Simulation summary

DFT-LDA run on chalcopyrite ZnGeP2 (I-42d), (110) surface, 7.8 Å film finished: theoretical minimum direct band gap = 1.024 eV; vs expt.: bulk ZnGeP2 (chalcopyrite, I-42d): smallest direct gap 2.37 eV (300 K, A transition, pseudodirect material)
HSE06@PBE run on tetragonal rutile tin dioxide (001), 8.0 Å thick film finished: theoretical minimum direct band gap = 2.183 eV; vs expt.: bulk SnO2 (P42/mnm): band gap 3.5 eV (approximate)
HSE06@PBE run on w-BN (P63mc), (11-20) surface, 3.8 Å film finished: theoretical minimum direct band gap = 4.167 eV; vs expt.: BN (hexagonal (h-BN), P63/mmc): smallest direct gap 6.45 eV (film, doped, 300 K, photocurrent excitation spectroscopy)
optB88-vdW run on Sc₃Al₂N₅ (110) (I4/mmm), 8.7 Å thick film finished: theoretical minimum direct band gap = 0.943 eV
HSE06@PBE run on Na₂ClBr (11-20) (R-3m), 11.9 Å thick film finished: theoretical minimum direct band gap = 5.257 eV
DFT (PBEsol) run on magnesium antimonate (100) (P4₂/mnm), 7.0 Å thick film finished: theoretical minimum direct band gap = 1.860 eV; vs expt.: bulk MgSb2O6 (P42/mnm): optical gap 4.3 eV (powder, optical)
PBE0@PBE run on Ga3As2P (I-4m2), (100) surface, 8.0 Å film finished: theoretical minimum direct band gap = 2.816 eV
HSE06 hybrid DFT run on Bi₄Sb₂STe₈ (C2/m), 2D slab, 1-layer-thick film finished: theoretical minimum direct band gap = 1.458 eV